First-principles data

Formula; Symmetry; Method; Remark; Result; observed
TlVO2(SO4)·3H2O; P21; r2SCAN meta-GGA; -; "largest phonon frequency in the Brillouin zone 3682 cm⁻¹; maximum longitudinal phonon frequency at the Gamma point 3682 cm⁻¹; arithmetic mean of the phonon frequencies 846 cm⁻¹; θ_D (from mean phonon frequency) 1623 K; largest frequency gap in the phonon band structure 1364 cm⁻¹; zero-point energy 157.3 meV atom⁻¹"; -
MnAl2Te4; I-42m, No. 121; r2SCAN+rVV10; -; "largest phonon frequency in the Brillouin zone 370 cm⁻¹; maximum longitudinal phonon frequency at the Gamma point 369 cm⁻¹; arithmetic mean of the phonon frequencies 159 cm⁻¹; θ_D (from mean phonon frequency) 305 K; largest frequency gap in the phonon band structure 69 cm⁻¹; zero-point energy 29.6 meV atom⁻¹"; -
MgZnSi2O6; C2/c, No. 15; r2SCAN meta-GGA; -; "largest phonon frequency in the Brillouin zone 1128 cm⁻¹; maximum longitudinal phonon frequency at the Gamma point 1128 cm⁻¹; arithmetic mean of the phonon frequencies 481 cm⁻¹; θ_D (from mean phonon frequency) 923 K; largest frequency gap in the phonon band structure 65 cm⁻¹; zero-point energy 89.5 meV atom⁻¹"; -
CdSb-type zinc monoantimonide; -; r2SCAN meta-GGA; -; "largest phonon frequency in the Brillouin zone 202 cm⁻¹; maximum longitudinal phonon frequency at the Gamma point 202 cm⁻¹; arithmetic mean of the phonon frequencies 121 cm⁻¹; θ_D (from mean phonon frequency) 231 K; largest frequency gap in the phonon band structure 0 cm⁻¹; zero-point energy 22.4 meV atom⁻¹"; Debye temperature 248 K (orthorhombic ZnSb, single crystal, calorimetric, heat capacity)
magnesium thiogallate; R-3m, No. 166; r2SCAN+rVV10; -; "largest phonon frequency in the Brillouin zone 474 cm⁻¹; maximum longitudinal phonon frequency at the Gamma point 474 cm⁻¹; arithmetic mean of the phonon frequencies 236 cm⁻¹; θ_D (from mean phonon frequency) 453 K; largest frequency gap in the phonon band structure 27 cm⁻¹; zero-point energy 43.9 meV atom⁻¹"; -
BaZnSi; P63/mmc, No. 194; r2SCAN meta-GGA; -; "largest phonon frequency in the Brillouin zone 293 cm⁻¹; arithmetic mean of the phonon frequencies 144 cm⁻¹; θ_D (from mean phonon frequency) 276 K; largest frequency gap in the phonon band structure 50 cm⁻¹; zero-point energy 26.8 meV atom⁻¹; specific heat at constant volume at 298 K 0.308 J g⁻¹ K⁻¹"; -
SrAuScSe3; P21/m, No. 11; r2SCAN meta-GGA; "has imaginary modes; may be too low, without LO-TO splitting"; largest phonon frequency in the Brillouin zone 271 cm⁻¹; -
Cd2SnGeP4; I-4, No. 82; r2SCAN meta-GGA; -; "largest phonon frequency in the Brillouin zone 377 cm⁻¹; maximum longitudinal phonon frequency at the Gamma point 377 cm⁻¹; arithmetic mean of the phonon frequencies 210 cm⁻¹; θ_D (from mean phonon frequency) 403 K; largest frequency gap in the phonon band structure 63 cm⁻¹; zero-point energy 39.1 meV atom⁻¹"; -
Na5PaS5; C2/m, No. 12; r2SCAN meta-GGA; -; "largest phonon frequency in the Brillouin zone 366 cm⁻¹; maximum longitudinal phonon frequency at the Gamma point 356 cm⁻¹; arithmetic mean of the phonon frequencies 176 cm⁻¹; θ_D (from mean phonon frequency) 338 K; largest frequency gap in the phonon band structure 0 cm⁻¹; zero-point energy 32.8 meV atom⁻¹"; -
NbVP; Pnma, No. 62; r2SCAN meta-GGA; -; "largest phonon frequency in the Brillouin zone 448 cm⁻¹; arithmetic mean of the phonon frequencies 260 cm⁻¹; θ_D (from mean phonon frequency) 498 K; largest frequency gap in the phonon band structure 13 cm⁻¹; zero-point energy 48.3 meV atom⁻¹; specific heat at constant volume at 298 K 0.371 J g⁻¹ K⁻¹"; -
defect chalcopyrite cadmium gallium telluride; -; r2SCAN+rVV10; -; "largest phonon frequency in the Brillouin zone 225 cm⁻¹; maximum longitudinal phonon frequency at the Gamma point 225 cm⁻¹; arithmetic mean of the phonon frequencies 121 cm⁻¹; θ_D (from mean phonon frequency) 232 K; largest frequency gap in the phonon band structure 13 cm⁻¹; zero-point energy 22.5 meV atom⁻¹"; -
TbNi4Si; Cmmm, No. 65; r2SCAN meta-GGA; -; "largest phonon frequency in the Brillouin zone 402 cm⁻¹; arithmetic mean of the phonon frequencies 198 cm⁻¹; θ_D (from mean phonon frequency) 380 K; largest frequency gap in the phonon band structure 48 cm⁻¹; zero-point energy 36.9 meV atom⁻¹; specific heat at constant volume at 298 K 0.325 J g⁻¹ K⁻¹"; -
SrSn3Se4; Pm, No. 6; r2SCAN+rVV10; -; "largest phonon frequency in the Brillouin zone 205 cm⁻¹; maximum longitudinal phonon frequency at the Gamma point 205 cm⁻¹; arithmetic mean of the phonon frequencies 107 cm⁻¹; θ_D (from mean phonon frequency) 206 K; largest frequency gap in the phonon band structure 0 cm⁻¹; zero-point energy 20.0 meV atom⁻¹"; -
MnAuSn; F-43m, No. 216; r2SCAN meta-GGA; -; "largest phonon frequency in the Brillouin zone 183 cm⁻¹; arithmetic mean of the phonon frequencies 123 cm⁻¹; θ_D (from mean phonon frequency) 236 K; largest frequency gap in the phonon band structure 0 cm⁻¹; zero-point energy 22.8 meV atom⁻¹; specific heat at constant volume at 298 K 0.195 J g⁻¹ K⁻¹"; -
Ni5Si; Cmmm, No. 65; r2SCAN meta-GGA; -; "largest phonon frequency in the Brillouin zone 339 cm⁻¹; arithmetic mean of the phonon frequencies 225 cm⁻¹; θ_D (from mean phonon frequency) 431 K; largest frequency gap in the phonon band structure 0 cm⁻¹; zero-point energy 41.8 meV atom⁻¹; specific heat at constant volume at 298 K 0.419 J g⁻¹ K⁻¹"; -
Sc6NiTe2; P-62m, No. 189; r2SCAN meta-GGA; -; "largest phonon frequency in the Brillouin zone 257 cm⁻¹; arithmetic mean of the phonon frequencies 154 cm⁻¹; θ_D (from mean phonon frequency) 295 K; largest frequency gap in the phonon band structure 11 cm⁻¹; zero-point energy 28.6 meV atom⁻¹; specific heat at constant volume at 298 K 0.366 J g⁻¹ K⁻¹"; -
MgRh2RuO6; R3, No. 146; r2SCAN meta-GGA; may be too low, without LO-TO splitting; largest phonon frequency in the Brillouin zone 639 cm⁻¹; -
Cs2Pt3Se4; Fmmm; r2SCAN+rVV10; -; "largest phonon frequency in the Brillouin zone 239 cm⁻¹; arithmetic mean of the phonon frequencies 124 cm⁻¹; θ_D (from mean phonon frequency) 237 K; largest frequency gap in the phonon band structure 28 cm⁻¹; zero-point energy 23.0 meV atom⁻¹; specific heat at constant volume at 298 K 0.185 J g⁻¹ K⁻¹"; -
ScAgPo2; P-3m1, No. 164; r2SCAN+rVV10; -; "largest phonon frequency in the Brillouin zone 224 cm⁻¹; maximum longitudinal phonon frequency at the Gamma point 224 cm⁻¹; arithmetic mean of the phonon frequencies 92 cm⁻¹; θ_D (from mean phonon frequency) 177 K; largest frequency gap in the phonon band structure 27 cm⁻¹; zero-point energy 17.2 meV atom⁻¹"; -